Simulation summary

formula, space group, system, theory, remark, result, observed
B1 tantalum carbide, -, -, DFT (PBE), -, density of states within about 0.4 eV of the Fermi energy 0.306 states/eV per atom, -
molybdenum phosphide, -, "(10-10)-oriented film, about 14 Å thick, with As for the outermost P", BLYP, -, WF 4.2 eV, -
BaSeS3, No. 11, "(0 0 1) surface, 6.8 Å film", r2SCAN+D3(BJ), -, conduction band minimum below the vacuum level 3.6 eV, -
Janus SnSSe, No. 156, "isolated sheet, 5 layers", RPBE+D3, "doubtful: the run may have ended in a false, metastable or unconverged electronic or spin state", conduction band minimum below the vacuum level 5.0 eV, -
bcc iron, -, "substitutional Zn impurity, 12.5% Zn", DFT (r2SCAN), -, density of states within about 0.4 eV of the Fermi energy 0.600 states/eV per atom; DOS spin polarization near E_F -47.61 %; total magnetic moment per cell 17.89 μ_B; maximum local spin moment 2.658 μ_B, -
NiAs-type MgTe, P63/mmc, "(10-10) surface, 7.3 Å film", HSEsol, -, computed min. direct gap 2.559 eV, bulk MgTe (F-43m): band gap = 3.5 eV (quoted in the Experimental column of Table 1)
InC, No. 194, "(0001) surface, 10.0 Å film", WC, -, surface formation energy 0.5 J m⁻², -
Al3PAs2, No. 119, "neutral vacant As site, 54-atom cell", DFT (r2SCAN), -, total magnetic moment per cell 0.926 μ_B; maximum local spin moment 0.045 μ_B, -